Ni5S8 [C2/m] (-2% biaxial strain in the (001) plane) was studied in GGA-PBE, where its calculated band-gap energy equals 0.00 eV.

Be3Cd3SSe5 [P3m1] was studied in GGA-PBE, where its elastic constant C13 equals 35.58 GPa, its elastic constant C33 equals 136.0 GPa, its elastic constant C44 equals 18.19 GPa, its ν_H equals 0.319, its longitudinal sound speed in the polycrystalline material equals 4.207 km s⁻¹ and its transverse wave speed c_T in a polycrystalline solid equals 2.169 km s⁻¹.

2H-CuGaO2 (+2% biaxial strain in the (0001) plane) was studied in GGA-PBEsol, where its calculated smallest direct gap equals 1.552 eV. In the lab, unstrained CuGaO2 (Pna21) shows a band gap of 1.47 eV (powder, diffuse reflectance absorption edge).

KLiTe [P4/nmm] (-2% biaxial strain in the (001) plane) was studied in GGA-PBE, where its calculated band-gap energy equals 2.45 eV.